First-principles data

Compound  Symmetry  Case  Theory  Volume [Å³ per atom]  experiment
tetragonal Ba₂TiNbO₆  No. 123  -  DFT (PBEsol)  13.0  -
tetragonal BaCo₂Si₂  No. 139  -  PET-OMat-S (machine-learned potential)  19.0  -
γ-TeO₂  No. 19  uniaxial strain ε = +1% along [001]  HSE06 hybrid DFT  16.4  unstrained TeO2 (P212121): volume 15.23 Å³/atom (diffraction)
tetragonal PtNiCu₃Al₅  No. 99  -  BEEF-vdW  13.5  -
TiZr3SSe7  P3m1  +1.2% biaxial strain in the (0001) plane  HSE06+D3  25.2  -
orthorhombic FeCoSi  No. 62  +1.2% (010) biaxial strain  DFT (PBEsol)  10.6  -
rhombohedral Ta₅C₃P₂  No. 166  -  HSE12s  12.7  -
tetragonal ZrCu₄Al₈  No. 139  -  rVV10  14.9  -